DFT results

DFT-PBE predicts that orthorhombic gallium tantalate (GaTaO₄) (space group Cmc2₁, #36) (P = 5 GPa) has a calculated smallest direct gap of 2.821 eV. DFT-r2SCAN predicts that cubic lanthanum hexaboride (LaB₆) (space group Pm3̄m, #221) has a volume of 10.2 Å³ per atom. In experiments on it, the volume is 10.26 Å³/atom (diffraction). DFT-PBEsol predicts that monoclinic Ge₂SiN₄ (space group Pm, #6) has an energy of formation of -0.53 eV per atom. CHGNet 0.3.0+D3(BJ) (machine-learned potential) predicts that 2H-tungsten diselenide (+1% [112̄0] uniaxial strain) has a lowest optical phonon at the zone centre (negative if imaginary) of 15.78 cm⁻¹. PET-OMAD-S+D3(BJ) (machine-learned potential) predicts that trigonal BiSb₅Te₆ (space group P3m1, #156) has an elastic constant C44 of 42.85 GPa. DFT-PBEsol gives 2H delafossite silver indium oxide a density of 7.213 g/cm³, a mean distance to the nearest neighbour of 2.090 Å, a lattice constant a of 3.286 Å, a lattice constant c of 12.54 Å and a mean distance from the In site to its 6 nearest neighbours of 2.181 Å. SevenNet-0 (machine-learned potential) gives Ge2SSe3 (space group C2) (+2.4% biaxial strain in the (001) plane, other dimensions held) an energy relative to the unstrained cell of 3.771 meV/atom and a mean in-plane stress, positive in tension of 0.829 GPa. DFT-PBEsol gives trigonal ZrSi₃C₂Ge₂ (space group P3m1, #156) (P = 15 GPa) a volume of 13.4 Å³ per atom.